Computed values

According to DFT (PBE), NiGe (Pmmn) has a V/N of 13.4 Å^3/atom. When NiGe (Pnma) is measured, the volume is 13.40 Å³/atom (diffraction).
According to RPBE, L12 Pd3Au (+2% (110) biaxial strain, out-of-plane dimension fixed) has a DOS near E_F (about ±0.2 eV) of 1.323 states/eV per atom.
According to DFT (r2SCAN), anatase-type ZrO2 (I41/amd) has a V/N of 14.4 Å^3/atom. Experiment gives ZrO2 (P21/c) a volume of 11.73 Å³/atom (298 K, diffraction).
According to DFT (PBEsol), TlAlPAs (Pmm2) (remark: doubtful: the gap is so narrow that the bands may be crossed or inverted) has a calculated smallest direct gap of 0.104 eV.
At the DFT (PBE) level, RuCo2NiSi8 (R3m) (under uniaxial strain of -1% in the [1-100] direction) shows a DOS near E_F (about ±0.4 eV) of 0.327 states/eV per atom, a strain-induced change in total energy of 0.560 meV atom⁻¹ and a σ_uniaxial (tensile > 0) of -1.321 GPa.
At the DFT (PBEsol) level, Hg7S4Se3 (R3m) shows a V/N of 27.0 Å^3/atom.
According to DFT (PBEsol), Pb2Si3CGe4 (R3m) (pressurized to 1.5 GPa) has an a of 3.895 Å, a c lattice constant of 49.89 Å, a crystallographic density D_x of 6.089 g/cm^3, a mean nearest-neighbor separation of 2.313 Å, a shortest Ge–neighbor distance in the first coordination shell of 2.356 Å and a maximum first-shell Ge–neighbour separation r_max of 2.617 Å.
At the PET-OMAD-S (machine-learned potential) level, TiSi2O6 (C222) (pressurized to 12 GPa) shows a V/N of 14.1 Å^3/atom.
At the DFT (PBEsol) level, Mg4GeSnO8 (P2/m) (on the lattice of Mg4HfSnO8) shows an effective mass of electrons of 0.29 m0.
At the DFT (PBEsol) level, Ga2S2Se (P-3m1) shows a DOS near E_F (about ±0.2 eV) of 0.385 states/eV per atom.
At the DFT (PBEsol) level, LiCuCl2 (Pmn21) shows a V/N of 19.2 Å^3/atom.
At the rVV10 level, Ca2SnGeF8 (P4mm) shows a V/N of 14.4 Å^3/atom.
At the DFT (r2SCAN) level, HgZn3S4 (Pm) (under biaxial strain of +2% in the (010) plane) shows a strain-induced change in total energy of 6.599 meV atom⁻¹ and an average of the two in-plane principal stresses (tension taken as positive) of 2.502 GPa.
At the DFT (PBEsol) level, MnZn4S5 (P3m1) (under biaxial strain of -1.6% in the (11-20) plane) shows an effective mass of electrons of 2.53 m0.
According to PBE+U, strontium manganite (SrMnO3) (P63/mmc) (magnetic ordering: ferromagnetic) has a maximum site-projected spin moment of 2.848 μ_B. When SrMnO3 (cubic, Pm-3m) is measured, the ordered moment is 2.6 μB (for Mn, 77 K).
At the PET-MAD-S 1.6 (machine-learned potential) level, a sheet of SrHfS6 (remark: without LO-TO splitting) shows a maximum zone-center phonon frequency (no LO-TO splitting) of 308 1/cm.
According to Stillinger-Weber (force field), Hg2TeS (P-4m2) has a min. optical phonon freq. at Γ (imag. as negative) of 63.89 1/cm.
According to GW (G0W0@PBEsol), ScAlN2 (R3m) has a calculated energy band gap of 4.03 eV.
At the vdW-DF-cx level, a two-dimensional crystal of cadmium iodide (CdI2) shows a formation energy of -0.92 eV per atom.
At the SCAN level, AgAlTe2 (I-42d) shows a directionally averaged hole effective mass (harmonic mean) of 0.289 m0.
According to DFT (PBE), Sr2ScTaO6 (C2/m) has a static dielectric constant κ of 41.0.
According to PBE+D3(BJ), HgSCl (P21/m) has a calculated energy band gap of 0.00 eV.
According to DFT (PBE), 6H-zinc sulfide (under biaxial strain of -4.5% in the (0001) plane) has an effective mass of electrons of 0.18 m0. In experiments on unstrained ZnS (phase not stated), the electron mass is 0.28 m_e (at Γ).
According to DFT (r2SCAN), MgZnO2 (P3m1) (pressurized to 10 GPa) (remark: without LO-TO splitting) has a maximum zone-center phonon frequency (no LO-TO splitting) of 606 1/cm.